Within DFT (LDA), Ti3MnFe2 (P4/mmm) (at 4 GPa) is found to have a net magnetic moment of 0.00 μB per atom.
LiNbO2 (lithium niobite) (#160) was studied in hybrid DFT (HSE06), where its calculated band gap equals 2.46 eV.
Within DFT (r2SCAN), Mg2CdO3 (magnesium cadmium oxide) (#164) is found to have a lattice constant a of 3.080 Å, a lattice constant c of 7.702 Å, a density of 5.486 g/cm³ and a mean distance to the nearest neighbour of 2.158 Å.
Within DFT (LDA), NiAuSn intermetallic (#139) (+1.5% uniaxial strain along [100]) is found to have a density of states within about 0.2 eV of the Fermi level of 0.659 states/eV per atom, an energy relative to the unstrained cell of 1.233 meV/atom and a uniaxial stress, positive in tension of 1.561 GPa.
Within PET-OMat-S (machine-learned potential), GeO2 (germanium(IV) oxide) (#46) (-2% uniaxial strain along [100]) is found to have a volume of 20.1 Å³ per atom. Experimentally, unstrained GeO2 (P42/mnm) has a volume of 9.23 Å³/atom (diffraction).
KHF2 (potassium acid fluoride) (#166) was studied in SevenNet-0 (machine-learned potential), where its volume equals 17.9 Å³ per atom. Measurements on KHF2 (I4/mcm) find a volume of 13.68 Å³/atom (diffraction).
Bi2Sc6SbS3 (#12) was studied in DFT (PBEsol), where its volume equals 20.9 Å³ per atom.
Cu4Ge2SeSTe4 (#8) was studied in DFT (r2SCAN), where its volume equals 24.4 Å³ per atom.
Ga2Al2P2NSb (#25) was studied in vdW-DF3-opt1, where its calculated band gap equals 0.00 eV.
YVO4 (I41/amd) (+4.5% shear strain between [001] and [100]) was studied in DFT (r2SCAN), where its lowest optical phonon at the zone centre (negative if imaginary) equals 91.59 cm⁻¹.
Mg2Si2AsP3 (#5) was studied in DFT (PBEsol), where its hole mass (harmonic mean over directions) equals 0.310 m_e, its shear modulus (Hill average) equals 30.52 GPa, its Young's modulus (Hill average) equals 80.23 GPa, its highest zone-centre vibration of the computed cell equals 474.1 cm⁻¹, its energy of mixing from MgSiP2 and MgSiAs2 in the I-42d structure equals 2.317 meV/atom and its Poisson's ratio (Hill average) equals 0.315.
Ba4Te3Se (#221) (on the lattice of Ba4PoTe3) was studied in r2SCAN+D3(BJ), where its lowest optical phonon at the zone centre (negative if imaginary) equals 42.31 cm⁻¹, its mean electronic relative permittivity equals 5.079, its long-wavelength refractive index (mean over directions) equals 2.254 and its birefringence (extraordinary less ordinary index) equals 0.000.
Si5C4Ge (#119) was studied in DFT (r2SCAN), where its volume equals 11.9 Å³ per atom.
PS (C2/c) (at 4 GPa) was studied in DFT (LDA), where its volume equals 17.9 Å³ per atom. In the lab, PS (C2/c) at ambient pressure shows a volume of 23.57 Å³/atom (diffraction).
Sn2CdI3Br3 (#8) was studied in r2SCAN+rVV10, where its hole mass (harmonic mean over directions) equals 0.746 m_e and its highest zone-centre vibration of the computed cell equals 147.9 cm⁻¹.
Within SevenNet-l3i5+D3(BJ) (machine-learned potential), LiSb3O4I2 (#38) is found to have a volume of 18.9 Å³ per atom.
TaPt (P4/nmm) (+3% biaxial strain in the (100) plane) was studied in PET-OMat-S (machine-learned potential), where its volume equals 17.3 Å³ per atom.
Within DFT (r2SCAN), Nb5Cr (Cmmm) (-3.6% biaxial strain in the (010) plane, other dimensions held) is found to have a calculated band gap of 0.00 eV.
Within DFT (PBEsol), D022 titanium trialuminide is found to have an elastic constant C13 of 48.95 GPa, an elastic constant C33 of 227.2 GPa, an elastic constant C44 of 98.11 GPa, a Poisson's ratio (Hill average) of 0.176, a longitudinal speed of sound in a polycrystal of 8.263 km/s and a transverse speed of sound in a polycrystal of 5.179 km/s. In the lab, it shows a C13 of 45.5 GPa (tetragonal, single crystal), a C33 of 217.5 GPa (tetragonal, single crystal), a C44 of 92 GPa (tetragonal, single crystal) and a Poisson's ratio of 0.18.
Within hybrid DFT (HSE06), Sn4Se5S3 (#8) is found to have an energy of mixing from SnS2 and SnSe2 in the Fd-3m structure of 5.006 meV/atom.
Within DFT (PBEsol), L12 FeNi3 is found to have a formation energy of -0.08 eV per atom.
GaAlB3N5 (R3m) (+0.75% biaxial strain in the (0001) plane) was studied in HSEsol, where its calculated smallest direct gap equals 4.999 eV, its energy relative to the unstrained cell equals 1.816 meV/atom and its mean in-plane stress, positive in tension equals 4.964 GPa.
CuAsTe (#164) was studied in DFT (r2SCAN), where its formation energy equals -0.02 eV per atom.
HfNbSn intermetallic (#42) was studied in TM, where its volume equals 19.9 Å³ per atom.